1. MgAuAs (space group #186): r2SCAN volume 19.5 Å³/atom
2. PtScN (space group #129): r2SCAN volume 13.0 Å³/atom
3. Co2O(PO4) (space group #1): r2SCAN+U volume 11.2 Å³/atom
4. KNa4CuO3 (space group P4mm): r2SCAN volume 15.7 Å³/atom
5. potassium oxide (space group #227): HSE06 volume 64.8 Å³/atom; vs expt.: K2O (Fm-3m): volume = 22.22 Å³/atom (diffraction)
6. Cs2CeAt6 (space group #87): r2SCAN+rVV10 volume 49.1 Å³/atom
7. CsPb2Br5 (space group #127): r2SCAN+rVV10 volume 34.6 Å³/atom
8. Ga2CrReO8 (space group Cmmm): r2SCAN volume 10.4 Å³/atom